Zr₂Se [P6₃/mmc], Te dopant on a Se site (Te_Se), substitution level 1/8 / HSE06 hybrid DFT / density of states within about 0.4 eV of the Fermi level 0.433 states/eV per atom
Pt₁₂RhIr₂ [I4/m] / DFT (PBEsol) / density of states within about 0.4 eV of the Fermi level 1.457 states/eV per atom / energy of mixing from RhPt4 and IrPt4 in the I4/m structure -1.456 meV/atom
AlCu₁₄Au [Amm2], neutral missing Cu atom (V_Cu) (site 2 of 7), simulation box of 48 atoms / r2SCAN+SOC / density of states within about 0.4 eV of the Fermi level 0.302 states/eV per atom
Heusler SnCo₂Sc / r2SCAN meta-GGA / density of states within about 0.4 eV of the Fermi level 0.494 states/eV per atom / spin polarisation near the Fermi level 14.89 % / largest spin moment on one atom 0.849 μB; vs observed: ordered moment = 0.55 μB (for Co, magnetization at 5 K)
La2NiO4 [Cmce] / optB86b-vdW / density of states within about 0.4 eV of the Fermi level 0.264 states/eV per atom / spin polarisation near the Fermi level -44.45 % / largest spin moment on one atom 0.493 μB; vs observed: ordered moment = 1.7 μB (for Ni, roughly, by neutron diffraction)
Ba3Sr3Ir3Al2Ga [Cm] / HSE06 hybrid DFT / density of states within about 0.4 eV of the Fermi level 0.655 states/eV per atom / energy of mixing from BaSrIrGa and BaSrIrAl in the R3m structure -2.383 meV/atom
CrPd4Au4 [I4/mmm], neutral B interstitial, 27-atom cell / r2SCAN-L (remark: not the ground state) / density of states within about 0.4 eV of the Fermi level 0.571 states/eV per atom / spin polarisation near the Fermi level 37.14 % / largest spin moment on one atom 3.401 μB
Pd₁₃Pt₂ [P1̄] / mBEEF / density of states within about 0.4 eV of the Fermi level 1.632 states/eV per atom
NiRhYB₂C [I4̄m2], neutral Rh-on-Ni antisite (Rh_Ni), simulation box of 30 atoms / DFT (PBEsol) / density of states within about 0.4 eV of the Fermi level 0.235 states/eV per atom
InAu₂Mg₇ [I4/mmm], neutral missing In atom (V_In), simulation box of 50 atoms / DFT (PBEsol) / density of states within about 0.4 eV of the Fermi level 0.386 states/eV per atom
Al₅NiCo [Cm] / r2SCAN meta-GGA / density of states within about 0.4 eV of the Fermi level 0.399 states/eV per atom / spin polarisation near the Fermi level -13.10 % / largest spin moment on one atom 0.920 μB
V₆Ge₂P [P31m], neutral Ge-on-vanadium antisite (Ge_V) (13-fold site), simulation box of 27 atoms / r2SCAN meta-GGA / density of states within about 0.4 eV of the Fermi level 0.786 states/eV per atom